DFT results

At the r2SCAN+U level, Mn1 Na1 O2 (I-42d, #122) shows a maximum local moment m_max of 3.15 Bohr magnetons, a J_s of 0.00 T and a FM stabilisation energy against the most favourable competing order of -43.5 meV per magnetic atom. As measured, Mn1 Na1 O2 (C2/m) has an ordered moment of 2.92 μB (for Mn, neutron powder diffraction).

According to r2SCAN+U, F3 Ni1 (C2/m, #12) has a magnetization M of 0.25 μB per atom.

According to optB86b-vdW, Cl4 Cs1 Ga1 (Pmn21, #31) has a magnetization M of 0.00 μB per atom.

At the DFT-PBE level, In6 Pd3 Pt2 (P4/mmm, #123) shows a volume of 19.3 Å³ per atom.

According to DFT-r2SCAN, Li2Ca2BN3 (P63/mmc) has a volume of 14.3 Å³ per atom.

At the r2SCAN+rVV10 level, Br12 Cs4 Sn3 (R3m, #160) shows a volume of 36.8 Å³ per atom.

According to r2SCANh, Al1 Li3 S4 Zn1 (Pna21, #33) has a volume of 18.2 Å³ per atom.

According to DFT-r2SCAN, F4 Li2 Zn1 (Fd-3m, #227) has a mass density of 3.65 g/cm3, a signed distance to the hull of all other phases (positive above) of 24 meV atom⁻¹ and a cohesive energy (E_coh) of 4.06 eV per atom.

At the DFT-r2SCAN level, CaZrAsN (R-3m) shows a mass density of 5.21 g/cm3, a signed distance to the hull of all other phases (positive above) of 233 meV atom⁻¹, a cohesive energy (E_coh) of 5.24 eV per atom and an electronic density of states at the Fermi level N(E_F) of 0.20 per eV per atom.

At the rev-vdW-DF2 level, S3 Tl2 Zr1 (P21/m, #11) shows a volume of 25.5 Å³ per atom. Experimentally, it has a volume of 25.30 Å³/atom (293 K, diffraction).

At the r2SCAN+D4 level, SiH2IF (Cmc21) shows a mass density of 2.70 g/cm3 and a signed distance to the hull of all other phases (positive above) of 43 meV atom⁻¹.

At the DFT-HSE06 level, In1 Se2 Tl1 (I-4m2, #119) shows a theoretical smallest valence-to-conduction band separation at the same k-point of 1.91 eV. In the lab, In1 Se2 Tl1 (TlSe type, I4/mcm) shows a smallest direct gap of 1.36 eV (single crystal, forbidden direct transition fit, optical absorption).

According to DFT-PBE, CrHf2O5 (C2/m) has a mass density of 7.28 g/cm3, a signed distance to the hull of all other phases (positive above) of 166 meV atom⁻¹ and a cohesive energy (E_coh) of 6.91 eV per atom.

At the DFT-r2SCAN level, Ba1 Pb2 Pd3 (P6mm, #183) shows a magnetization M of 0.00 μB per atom.

At the DFT-HSE06 level, ordered InTe0.5S0.5 (Pmmn, #59) shows a theoretical band gap E_g of 1.40 eV.

At the DFT-PBE level, B2 Ca1 Co1 Ru2 (Cmmm, #65) shows a ΔH_f of -0.27 eV per atom.

According to r2SCAN+rVV10, La1 Te2 (Pma2, #28) has a magnetization M of 0.00 μB per atom.

According to DFT-r2SCAN, TlCrBr3 (C2/c) has a maximum local moment m_max of 3.51 Bohr magnetons, a J_s of 0.00 T and a FM stabilisation energy against the most favourable competing order of -26 meV per magnetic atom.

At the DFT-r2SCAN level, Pa2 Se1 Si1 (R-3m, #166) shows a volume of 23.9 Å³ per atom.

At the DFT-r2SCAN level, Al3 Lu2 Ti1 (R-3m, #166) shows a K_0 of 90 GPa.

According to LAK, Li4BeP2 (P-4m2) has a volume of 12.7 Å³ per atom.

At the DFT-r2SCAN level, As1 Cs2 In1 Te1 (Ima2, #46) shows a magnetization M of 0.00 μB per atom.

According to r2SCAN+U, FeSiO2(OH)2 (Pm) has a mass density of 4.14 g/cm3 and a signed distance to the hull of all other phases (positive above) of 106 meV atom⁻¹.

According to r2SCAN+rVV10, B1 Li1 O2 (C2/c, #15) has a volume of 8.5 Å³ per atom. In experiments on B1 Li1 O2 (P21/c), the volume is 9.26 Å³/atom (diffraction).